B3 MgTe, ε_[111] = -1.5%, uniaxial by r2SCAN → volume per atom 33.5 A^3/atom; vs lab value: unstrained MgTe (P63mc): volume = 32.42 Å³/atom (diffraction)
orthorhombic Sc3Se2S (space group Immm) by PET-MAD-S 1.6 (machine-learned potential) → volume per atom 19.4 A^3/atom